We ran HSE06 on Al$_{2}$As$_{2}$CaO$_{7}$ (R32) and found that its atomic volume is 14.6 Å^3/atom.
We ran r2SCAN+rVV10 on α-Ga2O3 (R-3c) and found that its bulk modulus B is 240 GPa. In experiments on it, the bulk modulus is 220 GPa (powder, synchrotron X-ray diffraction in a diamond-anvil cell).
When sulvanite Cu$_{3}$S$_{4}$V (P$\bar{4}$3m) is calculated with HSE06, the theoretical bandgap is 2.03 eV. Experimentally, it has an optical gap of 1.3 eV (at an unstated temperature, by infrared absorption).
When N$_{2}$PoZr$_{2}$ (P6$_{3}$/mmc) is calculated with r²SCAN, the bulk modulus B is 127 GPa.
We ran r2SCAN+rVV10 on AgCd2InSe4 (Cm) and found that its mass density is 5.67 g/cm³, its energy relative to the most stable decomposition products is 21 meV/atom and its cohesive energy of the solid is 3.00 eV atom⁻¹.
When SrSiTeO₆ (P312, No. 149) is calculated with an optimally tuned hybrid with spin-orbit coupling, the theoretical bandgap is 6.73 eV.
We ran HSE06 on AlCdLiTe$_{3}$ (Cm) and found that its atomic volume is 31.6 Å^3/atom.
We ran r²SCAN on the (021) face of CaNiSn$_{3}$ (Cmmm) (non-spin-polarized) and found that its specific surface energy is 0.79 J m-2.
When Ba4Nb25O40 (P2/m) is calculated with r²SCAN, the hyperbolic bandwidth is 0.00 eV, the chroma in the L*a*b* color space is 5, the CIE 1976 lightness (L*) is 67, the CIELAB red–green component is -2, the CIELAB yellow-blue coordinate b* is 4 and the lowest principal plasma energy is 1.39 eV.
When Cu$_{7}$Zn$_{16}$Zr$_{6}$ (Fm$\bar{3}$m) is calculated with r²SCAN, the atomic volume is 14.9 Å^3/atom.
We ran r²SCAN on GaNO$_{2}$Zn$_{2}$ (Cmc2$_{1}$) and found that its mass density is 5.85 g/cm³, its energy relative to the most stable decomposition products is 6 meV/atom and its cohesive energy of the solid is 4.02 eV atom⁻¹.
When 3C-silicon carbide (F$\bar{4}$3m) (gap: G0W0, wavelength: 193, period: 100, width: 30, height: 300) is calculated with Meep, on r2SCAN with the gap of G0W0 from r2SCAN, the polarization contrast ratio of the wire grid at a wavelength of 193 nm is 4.0 dB and the wire-grid pass-axis transmission (193 nm) is 0.00 %.